Calculated properties

Crystal & Symmetry & Case & Method & Remark & Average volume per atom [Å³ per atom] & lab value \\
\hline
N5 Ti3 V2 & Immm, no. 71 & uniaxial strain ∥ [100]: -0.5% & DFT-r2SCAN & - & 9.2 & - \\
silica (SiO2) & C222_1, no. 20 & uniaxial strain ∥ [001]: +3% & BKS (force field) & - & 15.4 & unstrained SiO2 (C2221): volume 15.08 Å³/atom (diffraction) \\
Al4C2Ge & R3m & at 12 GPa & PET-OMat-S (machine-learned potential) & - & 13.1 & - \\
rocksalt scandium nitride & - & +1% (111) biaxial strain & DFT-PBEsol & - & 11.3 & unstrained ScN (Fm-3m): volume 11.39 Å³/atom (diffraction) \\
Ag2 Al5 Co1 & P-3m1, no. 164 & uniaxial strain ∥ [0001]: -0.8% & EAM (force field) & doubtful: it relaxed to a cell whose proportions differ from the given one's by over 8% & 16.0 & - \\
Cu5Zn & P-3m1 & - & DFT-PBEsol & - & 11.7 & - \\
rutile hafnia & - & +3.6% (001) biaxial strain & DFT-PBE & - & 13.4 & unstrained HfO2 (P21/c): volume 11.53 Å³/atom (diffraction) \\
ordered Si2.5Ge0.5N4 & Pm, no. 6 & +1% (001) biaxial strain & DFT-PBE & - & 11.1 & - \\
2H-silver & - & -1.5% (11-20) biaxial strain & SCC-DFTB (tight binding) & - & 19.2 & unstrained Ag (P63/mmc): volume 17.81 Å³/atom (diffraction) \\
Ga2 In1 P3 & P3m1, no. 156 & +1.5% (0001) biaxial strain & PBEsol+D3(BJ) & - & 22.0 & - \\
HfSiC2 & P63mc & +0.5% biaxial strain in the (10-10) plane & DFT-r2SCAN & - & 13.2 & - \\
O4 V1 W1 & Cmmm, no. 65 & - & MACE-MPA-0 (machine-learned potential) & doubtful: it relaxed to a cell whose proportions differ from the given one's by over 8% & 11.5 & - \\
Al1 Ga3 In2 P6 & P3m1, no. 156 & - & PBE+D3(BJ) & - & 22.4 & - \\
HgZnSeTe & R3m & - & DFT-r2SCAN & - & 28.9 & - \\
calcium disulfide (CaS2) & I4/mmm, no. 139 & - & PBE+D4 & - & 22.7 & - \\
Bi2ScTiO6 & I4/m & - & DFT-PBE & - & 12.8 & - \\
titanium dioxide (TiO2) & P3_121, no. 152 & - & Buckingham (force field) & - & 21.4 & TiO2 (P42/mnm): volume 10.38 Å³/atom (diffraction) \\
fcc palladium & - & - & optB86b-vdW & - & 14.9 & volume 14.75 Å³/atom (diffraction) \\
Re1 S5 Se3 W3 & P3m1, no. 156 & - & r2SCAN+D3(BJ)-ATM & - & 19.2 & - \\
Se1 Sn1 Te1 & P3m1, no. 156 & - & DFT (LDA) & - & 26.2 & - \\
PbAl2ZrO6 & I-42m & - & CHGNet 0.3.0+D3(BJ) (machine-learned potential) & - & 10.4 & - \\
Cu2 Ga1 In1 O4 & P-3m1, no. 164 & - & DFT-PBE & - & 12.9 & - \\
ScMg2Se3F & P-6m2 & -3% biaxial strain in the (0001) plane & CHGNet 0.3.0 (machine-learned potential) & - & 18.5 & - \\
ordered In0.25Al0.75As & P-43m, no. 215 & uniaxial strain ∥ [001]: +0.75% & PET-OMAD-S (machine-learned potential) & - & 24.2 & - \\
beta-nickel monoaluminide & - & - & DFT-r2SCAN & - & 11.7 & volume 11.96 Å³/atom (diffraction) \\
NiCu2Zn & P4/mmm & +1.6% biaxial strain in the (001) plane & DFT-PBEsol & - & 11.6 & unstrained NiCu2Zn (P4/mmm): volume 12.01 Å³/atom (diffraction) \\
scandium aluminate (ScAlO3) & R3c, no. 161 & -1.6% (0001) biaxial strain & PET-MAD-S 1.6 (machine-learned potential) & - & 9.6 & unstrained ScAlO3 (Pnma): volume 9.30 Å³/atom (283 K, diffraction) \\
C2 Ge2 Nb1 Si3 & P3m1, no. 156 & under an applied pressure of 4 GPa & DFT-PBEsol & - & 14.0 & - \\
tetragonal Pt3Al & P4/mbm, no. 127 & - & MEAM (force field) & doubtful & 14.5 & - \\
alpha-silver orthovanadate & - & -0.75% (001) biaxial strain & DFT-r2SCAN & - & 14.3 & unstrained Ag3VO4 (C2/c): volume 14.58 Å³/atom (100 K, diffraction) \\
silicon carbide (SiC) & P3m1, no. 156 & under an applied pressure of 4.5 GPa & GFN1-xTB (tight binding) & - & 11.1 & SiC (24-layer polytype, R3m) at ambient pressure: volume 10.37 Å³/atom (diffraction) \\
P2Se3 & R-3m & - & r2SCAN+rVV10 & - & 20.9 & - \\